With LDA, we obtain for tetragonal barium plumbate an atomic volume of 15.6 Å³/atom. Experiment gives BaPbO3 (C2/m) a volume of 15.47 Å³/atom (diffraction).